First-principles data

## NiWO4 (P2/c), Al substituting for W, 12.5% Al
r2SCAN results
remark: not the ground state; doubtful
calculated widest gap near the Fermi level: 1.109 eV
observed: undoped NiWO4 (wolframite, P2/c): band gap 2.97 eV

## orthorhombic In2ScN3(010) surface (Immm), d_slab = 7.0 Å
LDA results
remark: doubtful: it includes the strain energy of another functional's geometry
surface energy: 1.11 J/m2

## Fr2CuF6 (Fm-3m), O substituting for F, 1 in 24
r²SCAN+rVV10 results
remark: doubtful: the cell isn't fully relaxed
density of states within about 0.4 eV of the Fermi level: 0.290 states/eV per atom
spin polarisation near the Fermi level: 97.04 %
net spin moment of the cell: 3 μB
largest spin moment on one atom: 1.075 μB

## hexagonal Hf6Sb2As (P-62m)
PET-OMat-S (machine-learned potential) results
bulk modulus: 123 GPa

## tetragonal Au2Pt (I4/mmm)
mBEEF results
density of states within about 0.4 eV of the Fermi level: 0.477 states/eV per atom

## monoclinic Ti2HfMg3N6 (C2/m)
HSEsol results
calculated smallest direct gap: 2.382 eV
hole mass (harmonic mean over directions): 0.421 m_e

## tetragonal Mo4W5(110) surface (I4/mmm), d_slab = 13.3 Å
HSEsol results
density of states within about 0.2 eV of the Fermi level: 0.492 states/eV per atom

## MgSnBr6 (R-3)
PBEsol results
remark: doubtful: it relaxed to a cell whose proportions differ from the given one's by over 8%
hole mass (harmonic mean over directions): 0.580 m_e

## MgRh2PtB (P4/mmm)
PBEsol results
density of states within about 0.4 eV of the Fermi level: 0.628 states/eV per atom

## tetragonal Ru2Ba3O7 (I4/mmm)
MS1 results
remark: doubtful: it includes the strain energy of another functional's geometry
formation energy: -2.07 eV/atom

## orthorhombic AgScTe2O8(010) surface (Cmmm), d_slab = 3.6 Å
HSE06 results
ionization potential: 6.40 eV

## orthorhombic BiCuSe2 (Pnma), As_Se (4-fold site), substituted fraction x = 1/16
HSE06 results
calculated widest gap near the Fermi level: 0.555 eV
calculated gap between filled and empty levels: 0.000 eV

## hexagonal PbHgEu (P63mc)
PBEsol+SOC results
largest spin moment on one atom: 6.569 μB
largest orbital moment on one atom, in size: 0.249 μB

## rhombohedral Ru3Mn3V2 (R3m), neutral v_Ru (site 2 of 3), 32-atom cell, μi = μi(pure element)
PBEsol results
remark: doubtful
formation energy: 2.15 eV

## orthorhombic GeSiCSn(010) surface (Pmm2), d_slab = 9.4 Å
PBEsol results
density of states within about 0.2 eV of the Fermi level: 0.325 states/eV per atom

## monoclinic AgFeKF6 (C2), neutral V_F (site 1 of 3), 27 atoms per supercell
r2SCAN results
net spin moment of the cell: 13 μB
largest spin moment on one atom: 4.089 μB

## orthorhombic calcium zirconium oxide(010) surface (Cmcm), d_slab = 15.5 Å
LDA results
electron affinity: 1.54 eV

## tetragonal tantalum monophosphide (I41md), Hf_Ta, substituted fraction x = 1/18
PBEsol results
substitution energy: -0.35 eV

## tetragonal BaGeP2(110) surface (I-42d), d_slab = 20.3 Å
HSE06 results
electron affinity: 2.70 eV

## K2AuAgO4 (Amm2), (010) surface, 10.7 Å film
HSEsol results
calculated band gap: 1.70 eV

## cubic AcSCl(110) surface (F-43m), d_slab = 12.3 Å
HSE06 results
calculated band gap: 4.16 eV

## MgGa2SnAs4 (I-42m), Tl substituting for Ga, 1 in 8
PBEsol results
substitution energy: 0.88 eV

## orthorhombic Ge2N2O (Cmc21)
HSE06 results
lattice constant a: 9.351 Å
lattice constant b: 5.786 Å
lattice constant c: 5.128 Å
density: 4.532 g/cm³
mean distance to the nearest neighbour: 1.778 Å
mean distance from O to its 2 nearest neighbours: 1.751 Å
observed: a = 9.312, b = 5.755, c = 5.105 Å (time-of-flight neutron diffraction, on the paper's own axes)

## CdAlSbSe (R3m), (11-20) surface, 15.2 Å film
r2SCAN results
electron affinity: 3.96 eV